Calculated properties

Q: What does HSE06+D3 give for orthorhombic silver antimony disulfide (space group #43)?
A: The calculated direct gap Eg^dir is 1.12 eV, the density is 5.87 g/cm^3 and the formation energy with respect to competing phases is 11 meV per atom.
Experiment gives AgSbS2 (miargyrite, C2/c) a density of 5.25 g/cm³ (specific gravity of mineral). Experiment gives AgSbS2 (miargyrite, monoclinic, Cc) a band gap of 1.72 eV (powder, diffuse reflectance spectroscopy).

Task: estimate the HSE result for cubic cesium tin(IV) bromide.
Answer: calculated direct gap Eg^dir 2.36 eV

Task: estimate the r²SCAN result for tetragonal Li₄TlY₃O₈ (space group #115).
Answer: clamped-ion permittivity ε∞ computed with the r2SCAN functional 4.11

Task: estimate the an optimally tuned hybrid (PBE-based) result for monoclinic LaThPN₄ (space group #11).
Answer: tuned short-range Hartree–Fock exchange fraction 19.8 % and spread of the Wannier function used for tuning 2.03 Å²

Task: estimate the r²SCAN result for double perovskite bismuth nickel manganese oxide (space group #14).
Answer: total magnetic moment per atom 0.5 μB per atom
In experiments on Bi2NiMnO6 (C2), the saturation moment per atom is 0.4 μB (bulk).

Q: What does r2SCAN+rVV10 give for PtBr4 (space group I41/a)?
A: The E_f is -0.3 eV atom⁻¹.
As measured, PtBr4 (Pbca) has a formation enthalpy of -37.4 kcal/mol, or -0.324 eV/atom (298 K).

Task: estimate the GGA-PBE result for monoclinic Mn₅O₅(OH)₃Br₂ (space group #6).
Answer: density 3.53 g/cm^3, formation energy with respect to competing phases 48 meV per atom and cohesive energy 4.33 eV atom⁻¹

Task: estimate the r2SCAN+rVV10 result for monoclinic LuAuTe₂ (space group #12).
Answer: total magnetic moment per atom 0.0 μB per atom

Task: estimate the r²SCAN result for orthorhombic GdGaAl (space group #44).
Answer: average volume per atom 21 Å³ per atom

Q: What does HSE give for monoclinic Be₃H₄Cl₂ (space group #5)?
A: The calculated direct gap Eg^dir is 7.05 eV, the density is 1.42 g/cm^3 and the formation energy with respect to competing phases is 43 meV per atom.

Q: What does r²SCAN give for triclinic BaSiB₂O₆ (space group #1)?
A: The average volume per atom is 11 Å³ per atom.

Q: What does GGA-PBE give for PbSiO3 (space group P21/c)?
A: The E_f is -2.1 eV atom⁻¹.
Experiment gives PbSiO3 (phase not stated) a formation enthalpy of -1145.7 kJ/mol (298 K).

Task: estimate the r2SCAN+rVV10 result for HfNCl (space group P3m1).
Answer: average volume per atom 18 Å³ per atom

Q: What does GGA-PBE give for LaIr4B4 (space group P42/n)?
A: The average volume per atom is 13 Å³ per atom.
Experimentally, it has a volume of 12.99 Å³/atom (diffraction).

Task: estimate the r²SCAN result for niobium iron antimonide half-Heusler.
Answer: clamped-ion permittivity ε∞ computed with the r2SCAN functional 22.04

Q: What does DD-r2SCANH with spin-orbit coupling give for CuGaBr4 (space group P-42c)?
A: The calculated band gap is 4.3 eV.

Task: estimate the HSE result for monoclinic Be₃H₄F₂ (space group #5).
Answer: E_f -1.1 eV atom⁻¹

Task: estimate the r2SCAN+U+rVV10 result for monoclinic Cu₂MnBr₆ (space group #12).
Answer: E_f -0.6 eV atom⁻¹

Task: estimate the r²SCAN result for NbBeGe (space group Pnma).
Answer: G 92 GPa and Young modulus 233 GPa

Q: What does r²SCAN give for rhombohedral Ca₃NiTcO₆ (space group #167) (remark: the magnetic order is undecided)?
A: The total magnetic moment per atom is 0.1 μB per atom.

Task: estimate the r2SCAN+U+rVV10 result for Fe2OCl4 (space group Cmc21).
Answer: density 2.94 g/cm^3 and formation energy with respect to competing phases 79 meV per atom

Task: estimate the optB88-vdW result for rhombohedral SrGe₂Br₆ (space group #146).
Answer: density 3.94 g/cm^3

Q: What does r²SCAN give for trigonal KTaV₂O₈ (space group #164)?
A: The E_f is -2.7 eV atom⁻¹.

Q: What does r2SCAN+U give for orthorhombic Ra₂TiTcO₆ (space group #38)?
A: The max. atomic moment is 1.54 μB, the magnetisation μ0M is 0.00 T and the energy of the lowest non-ferromagnetic order relative to the ferromagnetic state is -310 meV per magnetic atom.